We ran EAM (force field) on hexagonal FeCo2Pd (#187) and found that its lowest optical phonon frequency at Γ (imaginary shown as negative) is 75.24 1/cm.
We ran PBE on tetragonal Fe2Co6NiSi3 (#139) and found that its magnetization M is 1.02 μ_B/atom.
When monoclinic YScAl2N4 (#10) is calculated with LDA (remark: doubtful), the effective mass of electrons is 0.33 m_e.
We ran PBE+U on monoclinic FeNi3Ge2O8 (#14) and found that its atomic volume is 11.2 Å³/atom.
We ran PBEsol on Hf3GeO8 (Cmmm) and found that its crystal density is 8.701 g cm⁻³, its mean NN distance is 1.983 Å, its cell length a is 6.679 Å, its length of lattice vector b is 6.700 Å, its unit cell dimension c is 6.279 Å and its average distance from the Hf site to its 6 nearest neighbors is 2.078 Å.
We ran PBE on rhombohedral LaYAl2O6 (#155) (uniaxial strain ε = -2% along [0001]) and found that its atomic volume is 10.7 Å³/atom.
When Hf2Ta2TiSe10 (P3m1) is calculated with PBE+D3(BJ), the atomic volume is 22.1 Å³/atom.
We ran PBE on RbSnBr3 (Pm-3m) (-1% biaxial strain in the (111) plane) and found that its atomic volume is 40.4 Å³/atom.
We ran PBEsol on Cs3ZnCl5 (I4/mcm) (+1.5% uniaxial strain along [110]) (remark: doubtful) and found that its hole effective mass (harmonic mean over directions) is 2.181 m_e.
When WC-type VN is calculated with PET-MAD-S 1.6 (machine-learned potential), the bulk modulus is 298 GPa. Measurements on VN (B1, Fm-3m) find a bulk modulus of 268 GPa (film on MgO substrate, may not reflect bulk value).
When trigonal InGa2As3 (#156) is calculated with optB88-vdW, the atomic volume is 26.1 Å³/atom.
When rhombohedral CdSn3S4 (#166) is calculated with PBE, the atomic volume is 24.0 Å³/atom.
We ran PBEsol on monoclinic ordered Ga0.5Al0.5As (#8) ((100) in-plane biaxial strain of +0.8%) and found that its cell length a is 14.90 Å, its length of lattice vector b is 4.047 Å, its unit cell dimension c is 6.995 Å, its crystal density is 4.397 g cm⁻³, its mean NN distance is 2.470 Å and its d_min(Al–first shell) is 2.468 Å.
When Cs4K2Fe2O5 (P42/mnm) is calculated with PBE+U, the cell length a is 7.157 Å and the unit cell dimension c is 13.06 Å.
We ran rev-vdW-DF2 on GeSn3O4 (P4/mmm) and found that its atomic volume is 15.8 Å³/atom.
When rhombohedral CuGaTe2 (#160) is calculated with PBE, the density of states within about 0.2 eV of the Fermi energy is 0.207 states/eV per atom, the mean Fermi speed is 3.596 10⁵ m/s and the relative energy vs. the I-42d polymorph is 52.73 meV atom⁻¹.
We ran LDA on tetragonal ordered Rb0.5Na0.5PbCl3 (#123) (at 6 gigapascals) and found that its hole effective mass (harmonic mean over directions) is 0.497 m_e.
We ran PBE on monoclinic HgZnGaSb2 (#10) and found that its E_f is 0.14 eV per atom.
When MgNi4S6 (R-3) is calculated with r²SCAN, the E_f is -0.53 eV per atom.
When cubic PtNiSi (#216) ((110) in-plane biaxial strain of -1.5%) is calculated with PBEsol, the atomic volume is 13.5 Å³/atom.
When CsCl-type RbBr (Pm-3m) (+1.5% uniaxial strain along [110]) is calculated with PBE (remark: doubtful), the hole effective mass (harmonic mean over directions) is 1.300 m_e.
When monoclinic HfTa3Cr2C6 (#5) (ISPIN = 1) is calculated with PBE (remark: doubtful: it includes the strain energy of another functional's geometry), the E − E(FM start) is 268.5 meV per Cr atom.
When cubic TiNi2Zn (#225) is calculated with r²SCAN, the atomic volume is 12.3 Å³/atom.
When cubic MnPtNi6 (#225) (uniaxial strain ε = +2.25% along [001]) is calculated with WC, the magnetization M is 0.91 μ_B/atom.
When orthorhombic ordered W0.5Mo0.5 (#65) ([100]–[001] shear strain: +1.5%) is calculated with PBEsol, the mean NN distance is 2.699 Å, the d_min(W–first shell) is 2.699 Å and the distance from W to its farthest first-shell neighbor is 2.737 Å.
We ran HSE06 on tetragonal Sr2Sn2O5Te (#97) (at 2 gigapascals) and found that its theoretical energy gap is 0.00 eV.
When double perovskite Sr2ZnWO6 (#14) (uniaxial strain ε = +1.5% along [010]) is calculated with HSE06@PBE, the theoretical energy gap is 4.96 eV.
We ran Stillinger-Weber (force field) on rhombohedral Cd5Hg2S7 (#160) and found that its G_VRH is 36.00 GPa, its VRH-averaged elastic modulus E is 90.76 GPa, its elastic constant C11 is 114.4 GPa, its elastic constant C12 is 38.73 GPa, its elastic constant C13 is 35.85 GPa and its elastic constant C33 is 118.7 GPa.
When Zr3HfO8 (Pmm2) (+1% uniaxial strain along [001]) is calculated with r²SCAN, the strain-induced change in total energy is 0.852 meV atom⁻¹ and the applied uniaxial stress (σ > 0 for tension) is 2.810 GPa.
We ran GFN1-xTB (tight binding) on orthorhombic Bi2Se3 (#62) ((010) in-plane biaxial strain of -0.8%) and found that its atomic volume is 25.0 Å³/atom. When unstrained Bi2Se3 (Pnma) is measured, the volume is 28.11 Å³/atom (diffraction).
When a sheet of ordered In0.5Ga0.5S0.5Se0.5 (both in-plane lattice constants changed by -0.75%) is calculated with HSE06@PBE (remark: doubtful), the ionisation energy is 6.14 eV.
We ran PBE on vacancy-ordered double perovskite Cs2SnBr6 and found that its bulk modulus is 10 GPa. In the lab, it shows a bulk modulus of 11 GPa (powder, synchrotron X-ray diffraction to 20 GPa).